Calculated properties

According to r2SCAN, Y5Ir3 (P4/ncc) has a minimum yttrium–iridium bond distance d_min of 2.85 Å.

At the r2SCAN level, Ac2 Au1 Ir1 O8 (P-1) shows a size of the spin moment per iridium atom with spin-orbit interaction included of 0.50 Bohr magnetons.

At the r²SCAN+rVV10 level, Ce2 Te7 Th2 (Cm) shows an average Bader volume of Ce of 22.3 Å3, an average Bader volume of Th of 23.7 Å3 and an average Bader volume of Te of 38.2 Å3.

At the r²SCAN+rVV10 level, F1 Se1 (P1) shows an electron effective mass along a direction 11° from [110] of 0.17 m_e, an electron effective mass along a direction 11° from [1−10] of 0.65 m_e and an electron effective mass perpendicular to the ab plane of 45 m_e.

According to r2SCAN, Fe1 Hf1 Nb1 Si2 (C2/m) has a bulk modulus of 172 GPa.

According to r2SCAN, C1 Co2 In1 Mn1 (P4/mmm) has a 5p orbital population per In atom (occupied states) of 2.5, a mean energy of the filled indium 5p states measured from the Fermi level of -3.76 eV, a 2p orbital population per C atom (occupied states) of 3.6 and a mean energy of the filled carbon 2p states measured from the Fermi level of -5.18 eV.

At the r²SCAN+rVV10 level, Ag1 Cs2 I6 Y1 (Fm-3m) shows an average Bader volume of Cs of 43.2 Å3, an average Bader volume of Ag of 20.0 Å3, an average Bader volume of Y of 15.7 Å3 and an average Bader volume of I of 50.9 Å3.

According to r²SCAN+rVV10, Hf1 I7 In3 (Cm) has a Hf-site Vzz of 1.36 ×10²¹ V/m², a hafnium electric field gradient (EFG) asymmetry parameter of 0.05, an absolute value of eQV_zz/h at the hafnium nucleus of 111 MHz and a max. NQR freq. (Hf) of 23.8 MHz.

At the r²SCAN+rVV10 level, C8H12O4S (P2_1) shows a 2p orbital population per C atom (occupied states) of 2.6, an occupied C 2p band centre relative to the VBM of -5.37 eV, a 1s orbital population per H atom (occupied states) of 0.7, an occupied H 1s band centre relative to the VBM of -5.10 eV, a 2p orbital population per O atom (occupied states) of 4.5 and an occupied O 2p band centre relative to the VBM of -4.14 eV.

According to r2SCAN, AgWSbO6 (P-31c) has a bulk modulus of 80 GPa.

According to r2SCAN, Ag5 Br2 P1 S4 (Amm2) has a calculated band gap Eg of 1.7 eV.

At the r2SCAN level, Ge1 La2 Zn7 (P-4m2) shows a plasma frequency of 4.44 eV, an RMS Fermi velocity of 6.09 ×10⁵ m/s, a ρ0λ product of 15.8 ×10⁻¹⁶ Ω m², a minimum unscreened plasma frequency of 3.39 eV, a plasma frequency along the direction where it is highest of 4.88 eV and a figure of merit ρλ along the optimal transport axis of 13.0 ×10⁻¹⁶ Ω m².

At the r2SCAN level, Ge7 Mg1 Rh3 (R-3c) shows a 4d orbital population per Rh atom (occupied states) of 8.4, a mean energy of the filled rhodium 4d states measured from the Fermi level of -3.06 eV, a 4s orbital population per Ge atom (occupied states) of 1.5, a mean energy of the filled germanium 4s states measured from the Fermi level of -8.46 eV, a 4p orbital population per Ge atom (occupied states) of 2.6 and a mean energy of the filled germanium 4p states measured from the Fermi level of -4.01 eV.

At the r²SCAN with spin–orbit coupling level, Ca4PdO6 (R-3c) shows a valence-band spin-splitting energy of 0.00 meV, a linear spin-splitting coefficient for holes of 0.00 eV Å, a conduction-electron spin splitting of 0.00 meV and a conduction band spin splitting parameter αc of 0.00 eV Å.

At the r²SCAN+rVV10 level, La2 Sb3 Y1 (P-3m1) shows a DOS at the Fermi level of 0.095 per eV per atom.

According to r2SCAN, Ce1 O12 Ta4 (I4/mmm) has a minimum tantalum–oxygen bond distance d_min of 1.94 Å and a minimum cerium–oxygen bond distance d_min of 2.40 Å.

At the r2SCAN level, Ag1 Ga2 Pt9 (P4/mmm) shows a N_5d(EF) of Pt in states/(eV·Pt atom) of 0.99, a N_4d(EF) of Ag in states/(eV·Ag atom) of 0.27, a N_4s(EF) of Ga in states/(eV·Ga atom) of 0.23 and a N_4p(EF) of Ga in states/(eV·Ga atom) of 0.14.

According to r2SCAN, CaYNi2Al4 (Amm2) has an ε″ (interband, 3 eV) of 12 and an ε″ (interband, 5 eV) of 7.2.

At the r²SCAN+rVV10 level, Se2 Ta2 Te1 (C2/m) shows a Re(ε) at 633 nm of 7.1 and an imaginary permittivity ε″ at 633 nm of 10.

According to r2SCAN, Ag2 Ga2 Mg1 (I4/mmm) has a ħω_p (intraband, unscreened) of 7.67 eV, a lowest principal unscreened plasma frequency of 5.80 eV, a lowest-energy plasmon of 11.19 eV, a −Re(ε)/Im(ε) at a wavelength of 633 nm of 0.99, a solar absorptance of an opaque sample of 21 % and a luminous transmittance of a 10 nm thick film of 20 %.

According to r²SCAN+rVV10, Br1 Cl5 Cs2 Hf1 (I4mm) has an average Bader volume of Cs of 36.2 Å3, an average Bader volume of Hf of 11.5 Å3, an average Bader volume of Br of 36.0 Å3 and an average Bader volume of Cl of 31.8 Å3.

At the r²SCAN+rVV10 level, K9O2Br3F (P-3m1) shows a ħω_p (intraband, unscreened) of 1.99 eV, a lowest principal unscreened plasma frequency of 1.76 eV, a lowest-energy plasmon of 1.19 eV, an interband absorption onset energy of 1.48 eV, an extent of the optically clear region above the plasmon energy of 0.29 eV and a solar absorptance of an opaque sample of 79 %.

According to r2SCAN, Ba1 Sn3 (P6_3/mmc) has a colour parameter L* of 81, an a* (CIELAB colour) of 4, a b* (CIELAB color) of -2 and a metric chroma C*ab of 4.

At the r²SCAN+rVV10 level, C18H10Cl2N4O4 (P-1) shows an average volume per atom of 10 Å3/atom. Measurements on it find a volume of 10.88 Å³/atom (293 K, diffraction).